{"compound": "Sb2SeTe2", "system": "S substituting for Se in a sheet, 1 in 7", "method": "GGA-PBE", "a [Å]": 4.227, "thickness d from the bottommost to the topmost atom [Å]": 7.296, "average distance from the dopant site to its 3 nearest neighbors [Å]": 2.706, "relative change in area per atom [%]": -0.320}
{"compound": "HgTe", "system": "(110) film, about 12 Å thick", "method": "revTPSS", "E_vac − E_CBM [eV]": 4.31}
{"compound": "lead aluminum niobium oxide (Pb2AlNbO6)", "space_group": "No. 123", "system": "Pb_Al^0, 40-atom cell", "method": "DFT-LDA", "calculated largest energy gap near the Fermi level [eV]": 1.235, "calculated energy separation between the highest filled and lowest empty states [eV]": 0.000}
{"compound": "AlGa2AsSb2", "space_group": "No. 44", "system": "(100) slab, 8.6 Å film", "method": "GGA-PBE", "E_vac − E_CBM [eV]": 4.18}
{"compound": "AlCu", "space_group": "R-3m", "system": "(11-20) surface, 4.1 Å film", "method": "GGA-PBEsol", "remark": "doubtful", "density of states within about 0.2 eV of the Fermi energy [states/eV per atom]": 0.613}
{"compound": "Hf", "space_group": "Fm-3m", "system": "neutral Hf vacancy, 27-atom cell", "method": "GGA-PBEsol", "average outward movement of the atoms coordinating the defect site [Å]": 0.052, "maximum atomic displacement in the host lattice [Å]": 0.052}
{"compound": "211 MAX phase AlV2C", "system": "Mo_V, 1 in 16", "method": "r²SCAN", "density of states within about 0.4 eV of the Fermi energy [states/eV per atom]": 0.527}
{"compound": "Pt2Pd3 intermetallic", "space_group": "No. 71", "system": "(001) slab, 7.0 Å film", "method": "GGA-PBE", "density of states within about 0.2 eV of the Fermi energy [states/eV per atom]": 2.083}
{"compound": "GeSi2O6", "space_group": "No. 5", "system": "Ga_Si, 25% Ga", "method": "PBE0@PBE", "calculated largest energy gap near the Fermi level [eV]": 5.395, "calculated energy separation between the highest filled and lowest empty states [eV]": 0.813, "total spin magnetic moment of the cell [μ_B]": 1, "max. atomic spin moment m_s [μ_B]": 0.142}
{"compound": "aluminum antimonide (AlSb)", "system": "(110) slab, 17.4 Å film", "method": "GGA-PBEsol", "E_vac − E_CBM [eV]": 4.27, "experimental value": "electron affinity 3.6 eV (single crystal, (110) face, 300 K)"}
{"compound": "B1 ScP", "system": "(110) slab, 5.6 Å film", "method": "DFT-LDA", "remark": "doubtful: it includes the strain energy of another functional's geometry", "E_surf [J/m^2]": 1.96}
{"compound": "chalcostibite CuSbS2", "method": "PET-MAD-S 1.6 (machine-learned potential)", "volume [Å3/atom]": 20.9, "experimental value": "volume 20.70 Å³/atom (diffraction)"}
{"compound": "BiSI", "space_group": "Pnma", "system": "(010) surface, 8.3 Å film", "method": "GGA-PBEsol", "calculated E_gap [eV]": 1.66, "experimental value": "bulk BiSI (Pnma): optical gap 1.64 eV (optical absorption)"}
{"compound": "vacancy-ordered double perovskite HfCs2Cl6", "system": "(111) slab, 11.9 Å film", "method": "HSE06@PBE", "calculated E_gap [eV]": 5.86, "experimental value": "bulk HfCs2Cl6 (Fm-3m): optical gap 5.6 eV (powder, photoluminescence excitation maximum of the intrinsic 375 nm emission)"}
{"compound": "ordered W0.5Mo0.5Te2", "space_group": "No. 8", "system": "two-dimensional structure, 1 layer", "method": "PBE0@PBE", "calculated lowest direct band-gap energy E_dir [eV]": 2.337}
{"compound": "RuIr", "space_group": "R-3m", "system": "(11-20) surface, 9.5 Å film", "method": "GGA-PBE", "E_vac − E_F [eV]": 4.78}
{"compound": "Li4NH", "space_group": "I41/a", "method": "B3LYP", "calculated E_gap [eV]": 3.55}
{"compound": "L11 CuPt", "system": "(10-10) slab, 5.5 Å film", "method": "MEAM (force field)", "E_surf [J/m^2]": 1.75}
{"compound": "RuOs3", "space_group": "Imm2", "method": "r²SCAN", "remark": "doubtful: it includes the strain energy of another functional's geometry", "alloy formation energy referenced to the P63/mmc phases of osmium and ruthenium [meV per atom]": -8.670}
{"compound": "TaMo3 intermetallic", "space_group": "No. 225", "method": "GGA-PBEsol", "density of states within about 0.4 eV of the Fermi energy [states/eV per atom]": 0.499, "orientationally averaged unscreened plasma frequency [eV]": 7.442, "direction-averaged ρλ [10⁻¹⁶ Ω m²]": 7.383, "alloy formation energy referenced to the Im-3m phases of molybdenum and tantalum [meV per atom]": -116.0}
{"compound": "Nb2VCN2", "space_group": "I4/mmm", "system": "neutral C vacancy, 30-atom cell", "method": "LDA (VWN)", "density of states within about 0.4 eV of the Fermi energy [states/eV per atom]": 0.434}
{"compound": "titanium tungsten aluminum carbide (Ti3W3Al2C4)", "space_group": "No. 164", "method": "PW91", "remark": "doubtful: it includes the strain energy of another functional's geometry", "formation energy per atom [eV per atom]": -0.53}
{"compound": "Co3Pd2", "system": "(001) film, about 8 Å thick ({210} on the underlying cubic axes), with Cu for the outermost Pd", "method": "WC", "net magnetization [μ_B/atom]": 1.12}
{"compound": "lithium titanium oxide (Li3Ti8O16)", "space_group": "No. 115", "system": "N_i^0, 27-atom cell", "method": "GGA-PBEsol", "maximum atomic displacement in the host lattice [Å]": 1.071}
{"compound": "TiNbGe2Si2", "space_group": "C2", "system": "(100) surface, 8.6 Å film", "method": "GGA-PBE", "E_surf [J/m^2]": 1.62}
{"compound": "lead tin selenide (PbSnSe2)", "space_group": "No. 129", "system": "(100) slab, 4.3 Å film", "method": "DFT-LDA", "ionization energy [eV]": 4.99}
{"compound": "hexagonal InSc3", "system": "Pb_In, 25% Pb", "method": "r²SCAN", "remark": "doubtful", "density of states within about 0.4 eV of the Fermi energy [states/eV per atom]": 1.346}
{"compound": "ordered NbSe1.75Te0.25", "space_group": "No. 156", "system": "V_Se^0 (site 5 of 7), 36-atom cell, from the pure elements", "method": "PBE+D3(BJ)", "formation energy E_f [eV]": 2.79}
{"compound": "Hf3S4Se2", "system": "Br_S (site 3 of 4) in a sheet, 1 in 12", "method": "HSE03", "remark": "doubtful", "total spin magnetic moment of the cell [μ_B]": 1}
{"compound": "PtNiAl2 intermetallic", "space_group": "No. 4", "system": "(100) slab, 4.7 Å film", "method": "r²SCAN", "remark": "doubtful: it includes the strain energy of another functional's geometry", "E_surf [J/m^2]": 1.68}
{"compound": "lithium silver iodide (LiAg3I4)", "space_group": "No. 215", "system": "Cd_Li, 1 in 4", "method": "HSE03", "remark": "doubtful", "total spin magnetic moment of the cell [μ_B]": 1}
{"compound": "ordered Ba0.5Sr0.5ZnOS", "space_group": "No. 38", "system": "(010) slab, 5.8 Å film", "method": "r²SCAN", "E_vac − E_CBM [eV]": 2.49}